At the DFT (PBEsol) level, a thin film exposing the (001) face of TiCu (about 12 Å thick, with Zr for the outermost Ti) (remark: doubtful) shows a work function φ of 3.5 eV.
According to DFT (PBEsol), the (001) facet of cubic strontium disilicide (SrSi2) [No. 212] (4.9 Å film) has a work function φ of 3.4 eV.
According to r2SCAN meta-GGA, a thin film exposing the (10-11) face of dititanium oxide (Ti2O) (about 11 Å thick, with Co for the outermost Ti) has a work function φ of 4.2 eV.
According to DFT (PBE), a (110) film of IrV (about 8 Å thick, with Al for the outermost Ir) has a work function φ of 4.4 eV.
At the DFT-LDA level, the (010) surface of TiGeSi [Imm2] (8.7 Å film) shows a work function φ of 4.5 eV.
At the DFT (PBE) level, the tetragonal PdPb2(101) surface [No. 140] (9.1 Å film) shows a work function φ of 3.9 eV.
In the lab, GaN (P63mc) shows a work function of 4.1 eV. According to PBEsol+D3, the (001) surface of rock-salt GaN [Fm-3m] (10.6 Å film) has a work function φ of 4.8 eV.
Experiment gives C (P63/mmc) a work function of 4.8 eV (film, 7 layers, Kelvin probe force microscopy in ultra-high vacuum). At the rev-vdW-DF2 level, an ultrathin sheet of rhombohedral carbon (C) [No. 166] (2 layers) (remark: doubtful) shows a work function φ of 4.4 eV.
At the DFT (PBE) level, the tetragonal WGeSi(110) surface [No. 107] (7.0 Å film) shows a work function φ of 4.4 eV.
At the DFT (PBEsol) level, the (010) surface of MgAgN [Pnma] (5.4 Å film) shows a work function φ of 4.4 eV.
According to optB88-vdW, the cubic Li2AgSn(110) surface [No. 225] (9.2 Å film) has a work function φ of 3.8 eV.
According to DFT-LDA, the C54 titanium digermanide(001) surface (13.2 Å film) has a work function φ of 4.2 eV.